First-principles data

1. half-Heusler HfRhBi: N12 (remark: without LO-TO splitting) highest Γ-point phonon frequency 187 cm^-1
2. gold(III) bromide (AuBr3) (space group P-1), at 1.5 GPa: r2SCAN+D3(BJ)-ATM volume per atom 28.3 Å3/atom; vs lab value: AuBr3 (P21/c) at ambient pressure: volume = 30.66 Å³/atom (diffraction)
3. TiV3O6 (space group R3): DFT (PBEsol) (remark: doubtful) bulk elastic modulus 243 GPa
4. Ca2 Hf1 N4 Ta1 (space group P2/m): r2SCAN+rVV10 D(E) averaged from about 0.2 eV below to about 0.2 eV above EF 0.184 states/eV per atom